Calculated properties

HSE run on tetragonal ordered Mg₀.₇₅Zn₀.₂₅Te (space group No. 121) finished: net spin moment = 0.0 μB/atom
HSE run on trigonal CsGaPH (space group No. 156) finished: net spin moment = 0.0 μB/atom
r²SCAN run on triclinic Ba₂V₂O₇ (space group No. 2) finished: phonon mean free path at 50% cumulative lattice thermal conductivity at 300 K (BTE, r2SCAN) = 11.9 nm, proportion of heat-carrying phonon scattering due to four-phonon interactions in an r2SCAN BTE calculation at 300 K = 13.5 %
r²SCAN run on orthorhombic MgCd₂O₃ (space group No. 36) finished: ρ = 5.66 g/cm3, E_hull (compound itself excluded from the hull) = 85 meV atom⁻¹, cohesive energy = 3.80 eV/atom
Boltzmann equation in r2SCAN run on tetragonal LiZn₂AlSe₄ (space group No. 121) finished: proportion of κL due to wave-like phonon tunnelling at 300 K (Boltzmann equation, r2SCAN) = 0.73 %, highest-to-lowest directional ratio of lattice thermal conductivity κl at 300 K obtained by solving the BTE with r2SCAN force constants = 1.09, lowest principal lattice thermal conductivity at 300 K from the phonon Boltzmann equation with r2SCAN force constants = 10.53 W m⁻¹ K⁻¹, average frequency-normalised phonon linewidth at 300 K (Boltzmann transport, r2SCAN) = 0.77 %, lattice thermal conductivity (κxx + κyy + κzz)/3 at 300 K in r2SCAN = 10.8 W m⁻¹ K⁻¹
r²SCAN run on orthorhombic SrFeSbO₅ (space group No. 55) finished: net spin moment = 0.0 μB/atom
r2SCAN, Reuss's bound at 300 K run on Y11Mg9Ni4 (space group Cmmm) finished: r2SCAN Reuss-averaged bulk modulus at 300 K = 48.7 GPa
r2SCAN, from the Fermi surface run on Nb3Ir (space group Pm-3n) finished: average plasma frequency ωp = 4.15 eV
r²SCAN run on Ba2UO5 (space group C2/c), (110) surface finished: surface energy σ = 0.7 J m⁻²
HSE run on monoclinic PbCu₂O₂ (space group No. 15) finished: theoretical lowest direct bandgap = 1.72 eV [experiment: band gap = 1.7 eV (powder, optical measurement)]
r²SCAN run on orthorhombic PbMg₂GeN₄ (space group No. 31) finished: volume = 13 Å3/atom
AMSET without the carriers' screening of phonons (r2SCAN's bands fitted to HSE06's, with spin-orbit coupling) run on triclinic LaVN₃ (space group No. 1) finished: electron mobility at 900 K (AMSET) = 2 cm² V⁻¹ s⁻¹, AMSET power factor at 900 K and optimal electron doping = 7.2 μW/(cm K²), n-type Seebeck coefficient S (10¹⁹ cm⁻³, 900 K, AMSET) = -534 μV/K, peak n-type ZT at 900 K with an assumed lattice thermal conductivity = 0.50, μe (AMSET, 900 K, second-best axis) = 2 cm² V⁻¹ s⁻¹, Fröhlich scattering rate for electrons in the pristine material at 900 K = 367.5 per ps
r2SCAN+U run on AgNi2SeO6 (space group P1) finished: incompressibility = 164 GPa
r2SCAN+rVV10 run on YSc2Te (space group Cmcm) finished: volume = 25 Å3/atom
r2SCAN+rVV10 run on orthorhombic Sr₃In₈Sn₃ (space group No. 71) finished: heat of formation = -0.4 eV/atom
r²SCAN run on hexagonal La₅Ge₃ (space group No. 193) finished: ρ = 6.17 g/cm3, E_hull (compound itself excluded from the hull) = 45 meV atom⁻¹, cohesive energy = 4.72 eV/atom, density of states at the Fermi level = 0.68 per eV per atom
r²SCAN run on monoclinic CaBi₄O₉ (space group No. 13) finished: electron density-of-states effective mass = 1.67 m_0, hole density-of-states effective mass = 3.20 m_0, smallest splitting between the lowest and next conduction bands near the conduction band minimum = 0.07 eV, electron effective mass in the lightest direction = 0.67 m_0, maximum directional electron effective mass = 5.32 m_0, energy of the lowest opposite-spin conduction state above the conduction band minimum = 0.00 eV
phonons alone in r2SCAN, at 300 K run on hexagonal YCu₄Zn (space group No. 187) finished: electron mean free path λ at 300 K (r2SCAN) = 6.0 nm
r2SCAN+rVV10 run on orthorhombic ordered GaAs₀.₂₅P₀.₇₅ (space group No. 38) finished: incompressibility = 86 GPa
r2SCAN+rVV10 run on orthorhombic Zr₃Ag₄Zn₂ (101) (space group No. 66) finished: vacuum work function = 4.1 eV
r2SCAN with independent particles and HSE06's gap, at 589 nm run on rhombohedral Mg₂GeO₄ (space group No. 148) finished: optical birefringence at λ = 589 nm (provided ħω is below the direct bandgap) = 0.014, refractive index at 589 nm (for photon energies below the direct gap) = 1.62
strained cells' levels (r2SCAN, without spin-orbit coupling) run on MgP2 (space group I4122) finished: conduction-band deformation potential = 2.2 eV
r²SCAN run on tetragonal MnAu₄ (space group No. 87) finished: heat of formation = -0.2 eV/atom
r2SCAN+U run on La2CoO4 (space group P42/ncm) finished: theoretical lowest direct bandgap = 2.39 eV